DFT results

- monoclinic BaSnO3 [C2/m], constrained to the BaBiO3 lattice: GGA-PBE theoretical minimum direct band gap 0.204 eV; vs expt.: unstrained BaSnO3 (cubic perovskite, Pm-3m): smallest direct gap 3.1 eV (single crystal, optical transmission)
- orthorhombic Ge2SSe [Pmn21], +0.8% equibiaxial strain in (010): HSE06@PBE theoretical minimum direct band gap 1.591 eV; vs expt.: unstrained Ge2SSe (alloy, Pnma): smallest direct gap 1.38 eV (polarised absorption and photoreflectance)